Computed values

elemental rubidium [Im-3m]; WC; cell volume per atom: 72 Å³ per atom [experimental value: volume 88.23 Å³/atom (77 K, diffraction)]
HfVWC2 [R3m]; PBE; cell volume per atom: 12 Å³ per atom
wurtzite carborundum; PBEsol; cell volume per atom: 10 Å³ per atom [experimental value: volume 10.34 Å³/atom (diffraction)]
fluorite-type strontium dichloride; optB88-vdW; cell volume per atom: 29 Å³ per atom [experimental value: volume 28.30 Å³/atom (diffraction)]
cubic sodium trifluorozincate; PBE; cell volume per atom: 13 Å³ per atom [experimental value: NaZnF3 (Pnma): volume 11.72 Å³/atom (293 K, diffraction)]
TiTaNb2 [Fm-3m]; PET-MAD-S 1.6 (machine-learned potential); cell volume per atom: 18 Å³ per atom
B1 hafnium monocarbide; LDA; cell volume per atom: 12 Å³ per atom
rock-salt SnAs [Fm-3m], at 4.5 GPa; WC; cell volume per atom: 22 Å³ per atom
HfAu2Sn [Fm-3m]; r²SCAN; cell volume per atom: 20 Å³ per atom
Co2HfSi2 [I4/mmm]; PBEsol; cell volume per atom: 13 Å³ per atom
Ni2AgGe [Fm-3m]; PBEsol; cell volume per atom: 13 Å³ per atom
GaBP2 [P3m1], under 3 GPa; LDA; cell volume per atom: 15 Å³ per atom
Ti2AlN [P63/mmc], -1.2% biaxial strain in the (0001) plane; WC; cell volume per atom: 13 Å³ per atom
ordered In0.5Al0.5N [I-42d]; LDA; cell volume per atom: 12 Å³ per atom
nickel disilicide [Fm-3m], under 4 GPa; LDA; cell volume per atom: 13 Å³ per atom [experimental value: NiSi2 (Fm-3m) at ambient pressure: volume 13.17 Å³/atom (diffraction)]
GaBAs2 [R3m]; MACE-MPA-0+D3(BJ) (machine-learned potential); cell volume per atom: 18 Å³ per atom
Al2BP3 [I-4m2], +0.5% uniaxial strain along [100]; PBEsol; cell volume per atom: 17 Å³ per atom
B3 aluminium phosphide, (001) plane strained biaxially by +1%; GFN1-xTB (tight binding); cell volume per atom: 22 Å³ per atom
cubic boron monoarsenide; PBE+D3(BJ); cell volume per atom: 14 Å³ per atom [experimental value: volume 13.63 Å³/atom (diffraction)]
TiP-type zirconium monoarsenide; MACE-MPA-0 (machine-learned potential); cell volume per atom: 21 Å³ per atom [experimental value: volume 20.16 Å³/atom (diffraction)]
titanium trialuminide [Fmmm]; PBEsol; cell volume per atom: 16 Å³ per atom
Al2PAs [R3m]; PET-OMAD-S (machine-learned potential); cell volume per atom: 22 Å³ per atom
perovskite Ti3AlC; r²SCAN; cell volume per atom: 15 Å³ per atom
rutile stannic oxide [P4_2/mnm], under 4 GPa; PBEsol; cell volume per atom: 12 Å³ per atom [experimental value: SnO2 (P42/mnm) at ambient pressure: volume 11.91 Å³/atom (diffraction)]